DFT results

Within DFT-PBEsol, ordered Ge$_{0.5}$Si$_{0.5}$O$_2$ (P2, no. 3) (-1.5% [001] uniaxial strain) (remark: without LO-TO splitting) is found to have a highest optical phonon frequency at Γ of 1084 cm-1.
Within PBE+D3(BJ), Sn$_2$WMoS$_8$ (Pmm2, no. 25) (+3% uniaxial deformation along [100], cell otherwise fixed) (remark: doubtful: a control may not isolate what it is meant to, or may not be quite as described) is found to have a DOS within ~0.4 eV of E$_F$ of 0.309 states/eV per atom, an E(ε) − E(0) of 6.367 meV per atom and an axial stress under uniaxial loading (tensile positive) of 3.562 GPa.
Mn (Im$\bar{3}$m, no. 229) (at a pressure of 6 GPa) was studied in DFT-PBEsol, where its DOS within ~0.2 eV of E$_F$ equals 1.963 states/eV per atom, its ⟨v$_F$⟩ equals 3.026 10⁵ m/s, its spin polarization near the Fermi level equals 32.18 % and its largest atomic spin magnetic moment equals 0.592 μ_B. Measurements on Mn (α (A12), I-43m) at ambient pressure find an ordered moment of 0.5 μB (for Mn, 24g2 site).
Within RPBE, W$_2$Al$_3$ (Fmmm, no. 69) is found to have a DOS within ~0.2 eV of E$_F$ of 0.478 states/eV per atom.
MnFeNi$_6$ (P4/mmm, no. 123) (+3.6% uniaxial deformation along [001], cell otherwise fixed) was studied in MEAM (force field), where its E(ε) − E(0) equals 10.75 meV per atom and its axial stress under uniaxial loading (tensile positive) equals 8.219 GPa.
LuSi$_2$NbO$_8$ (I$\bar{4}$m2, no. 119) (ε$_{biax}$ = +3.6% in the (100) plane) was studied in DFT-PBE, where its E(ε) − E(0) equals 39.49 meV per atom and its average in-plane stress (σ$_{xx}$ + σ$_{yy}$)/2 (tensile > 0) equals 14.57 GPa.
MgZn$_2$O$_3$ (Cmc2$_1$, no. 36) (Cmc21-ordered, unlike-pair fraction 56%) was studied in HSE06@PBE, where its computed minimum vertical band gap equals 3.356 eV. As measured, MgZn2O3 (alloy, P63mc) has a band gap of 3.99 eV (film, optical transmission).
1T-SnSe$_2$ (-0.75% [0001] uniaxial strain) was studied in GW (G0W0 from PBE), where its computed energy gap equals 0.66 eV. In experiments on unstrained SnSe2 (CdI2 type, P-3m1), the band gap is 0.97 eV (single crystal, 300 K, indirect, forbidden transitions, optical absorption edge).
marcasite-type RuAs2 (Pnnm) was studied in DFT (LDA), where its computed energy gap equals 0.42 eV. In the lab, it shows a band gap of 0.69 eV (powder, temperature-dependent resistivity).
Within HSE06@PBE, a freestanding sheet of GaS (in-plane uniaxial ε = +0.8%, ⊥ shortest lattice translation) is found to have a computed energy gap of 3.21 eV.
Within DFT-PBE, Na$_2$Au$_4$CdS$_4$ (Ibam, no. 72) is found to have a CBM effective mass of 0.36 m_0.
Within DFT (r2SCAN), Gd$_3$CeO$_4$ (Amm2, no. 38) (at a pressure of 10 GPa) is found to have a DOS(E$_F$) of 0.519 states/eV per atom, a spin polarization near the Fermi level of 65.21 % and a largest atomic spin magnetic moment of 6.993 μ_B.
Within HSE06@PBE, NaLiTa2O4 (P-3m1) (+0.8% biaxial strain in the (0001) plane) is found to have a computed energy gap of 2.21 eV.
ScBN$_2$ (Cmm2, no. 35) was studied in rev-vdW-DF2, where its formation energy from the elements equals -0.65 eV per atom.
Within revPBE, Ca$_2$HfSnO$_6$ (Fm$\bar{3}$m, no. 225) is found to have an average volume per atom of 14.0 Å³/atom.
ZnCdSSe (Pm, no. 6) (-1% [010] uniaxial strain) was studied in DFT-PBE, where its computed energy gap equals 0.79 eV. In experiments on Cd0.5Zn0.5S0.5Se0.5 (wurtzite, P63mc), the band gap is 2.45 eV (film, 300 K, optical transmission).
Within DFT (LDA), a freestanding sheet of Ga$_4$Te$_2$SeS (-2% uniaxial strain along the shortest lattice vector) is found to have an ionization potential (IP) of 5.38 eV.
Within DFT-PBEsol, AgYSi$_2$O$_6$ (P4/mmm, no. 123) (at a pressure of 4 GPa) is found to have a compression modulus of 265 GPa.
Within DFT-PBE, Si$_3$GeN$_4$SeO (P1, no. 1) (ε$_{biax}$ = -0.75% in the (100) plane) is found to have a CBM effective mass of 0.70 m_0.
Li$_3$Bi (Fm$\bar{3}$m, no. 225) (at a pressure of 2 GPa) was studied in DFT-PBE, where its m$_h$* (harmonic average over directions) equals 0.213 m_0.
reidite (ZrSiO$_4$) (I4$_1$/a, no. 88) (ε$_{biax}$ = +2% in the (100) plane) was studied in rigid-ion Morse (force field), where its E(ε) − E(0) equals 11.18 meV per atom and its average in-plane stress (σ$_{xx}$ + σ$_{yy}$)/2 (tensile > 0) equals 8.546 GPa.
CaCO$_3$ (Pnma, no. 62) was studied in DFT-PBEsol, where its computed minimum vertical band gap equals 4.765 eV.
LiScO$_2$ (I4$_1$/amd, no. 141) was studied in DFT-PBEsol, where its formation energy from the elements equals -3.10 eV per atom.
alpha-Si$_3$N$_4$ was studied in DFT-PBEsol, where its lowest optical phonon frequency at Γ (imaginary shown as negative) equals 190.9 cm-1, its mean electronic dielectric constant ε$_∞$ equals 4.330, its directionally averaged long-wavelength refractive index equals 2.081 and its birefringence (n$_e$ − n$_o$) equals -0.014. When it is measured, the refractive index is 2.1 (α, single crystal). When Si3N4 (phase not stated) is measured, the electronic permittivity is 4.